{"formula": "rhombohedral aluminum carbide", "xc": "DFT-PBE", "V/N [Å3/atom]": 11.7, "measured": "volume = 11.42 Å³/atom (diffraction)"}